Computed values

Compound; Symmetry; Case; observed; Theory; Remark; Volume [Å³/atom]
monoclinic Pt2P3N; P21, monoclinic; -3% axial strain in the [010] direction; -; DFT (r2SCAN); -; 14.0
InGaSeTe; P3m1; -1% biaxial strain in the (0001) plane; -; optB88-vdW; -; 31.2
rhombohedral CoNiO3 (cobalt nickel oxide); R-3, rhombohedral; -; -; hybrid DFT (HSE06); -; 8.7
monoclinic ordered Sn0.25Si0.375Ge0.375; Pm, monoclinic; -; -; PET-OMat-S (machine-learned potential); -; 25.2
tetragonal Zr2N (zirconium nitride); P42/mnm, tetragonal; -; -; HISS; -; 15.9
KRb3Ag4Se4; I4mm; -; -; hybrid DFT (HSE06); -; 28.2
tetragonal MgSO4; I-4, tetragonal; -; MgSO4 (Pnma): volume = 11.35 Å³/atom (diffraction); MACE-MPA-0+D3(BJ) (machine-learned potential); -; 16.3
cubic RbTcF6 (rubidium technetium fluoride); Fm-3m, cubic; -; -; BEEF-vdW; -; 26.7
hexagonal Cu5Si (copper silicide); P-62m, hexagonal; -1% axial strain in the [11-20] direction; -; mBEEF; -; 11.4
orthorhombic Sr3ZnO4 (strontium zinc oxide); Cmmm, orthorhombic; -; -; DFT (r2SCAN); -; 15.6
Ti3Ru; Immm; +1% biaxial strain in the (001) plane; -; DFT (r2SCAN); -; 15.9
hexagonal BaAgGe (barium silver germanide); P-6m2, hexagonal; -; -; SCAN; -; 28.6
rhombohedral CdGeN2; R-3m, rhombohedral; -; -; DFT (r2SCAN); -; 16.4
monoclinic AlIn2Se2P2; C2/m, monoclinic; -; -; hybrid DFT (HSE06); -; 22.2
VSe; P63/mmc; -1% uniaxial strain along [0001]; unstrained VSe (P63/mmc): volume = 16.59 Å³/atom (diffraction); hybrid DFT (HSE06); not the ground state; 19.3
tetragonal Cd2SnGeAs4; I-4, tetragonal; -; -; DFT-PBEsol; -; 26.4
chalcopyrite AgGaSe2; I-42d; +2.4% uniaxial strain along [110]; unstrained AgGaSe2 (I-42d): volume = 24.42 Å³/atom (diffraction); DFT-PBEsol; -; 24.4
tetragonal ZnSb2 (zinc antimonide); I4122, tetragonal; -; -; TM; -; 26.3
tetragonal LaTi2Si4 (lanthanum titanium silicide); I4/mmm, tetragonal; -; -; DFT (r2SCAN); -; 17.2
RbCuS; I4/mmm; started as I4/mmm; -; r2SCAN+D4; -; 32.2
orthorhombic PbLaAgSeTe2; Cmcm, orthorhombic; -; -; r2SCAN+SOC; -; 30.4
tetragonal intermetallic Zr3Zn; I4/mmm, tetragonal; -; -; vdW-DF3-opt2; -; 20.1
hexagonal CsSe (cesium selenide); P-6m2, hexagonal; -; -; PET-MAD-S 1.6 (machine-learned potential); -; 44.0
monoclinic Zn2HgSbI3; Pm, monoclinic; -; -; PET-OMAD-S (machine-learned potential); -; 36.7